DFT results

compound & space group & expt. & method & remark & formation energy [eV atom⁻¹] \\
\hline
SrSn$_4$ & No. 63 & - & MACE-MPA-0 (machine-learned potential) & - & -0.33 \\
TiAlGa2O6 & R3 & - & r²SCAN & doubtful: it includes the strain energy of another functional's geometry & -2.61 \\
HfPtSi & No. 62 & - & PET-OMAD-S (machine-learned potential) & - & -1.17 \\
MgZnO2 & Cmmm & - & GGA-PBE & doubtful: it includes the strain energy of another functional's geometry & -2.05 \\
Si$_4$Ge$_3$C & No. 215 & - & r²SCAN & doubtful: it includes the strain energy of another functional's geometry & 0.22 \\
C14 SrMg$_2$ & - & formation enthalpy = -21.4 kJ/mol & GGA-PBEsol & - & -0.10 \\
CrTaSe4 & Pmn21 & - & GGA-PBE & doubtful: it includes the strain energy of another functional's geometry & -0.70 \\
SnGeSi$_4$ & No. 156 & - & PET-OMat-S (machine-learned potential) & - & 0.10 \\
Ge$_7$Si$_5$ & No. 5 & - & r2SCAN+rVV10 & doubtful: it includes the strain energy of another functional's geometry & 0.01 \\
ScAlO3 & R3c & - & MACE-MPA-0 (machine-learned potential) & - & -3.39 \\
BaSO$_3$ & No. 62 & BaSO3 (P21/m): formation enthalpy = -282.5 kcal/mol, or -2.45 eV/atom (298 K) & MS2 & doubtful: it includes the strain energy of another functional's geometry & -2.21 \\
BaSrTiPbO6 & Cm & - & SCAN & doubtful: it includes the strain energy of another functional's geometry & -2.68 \\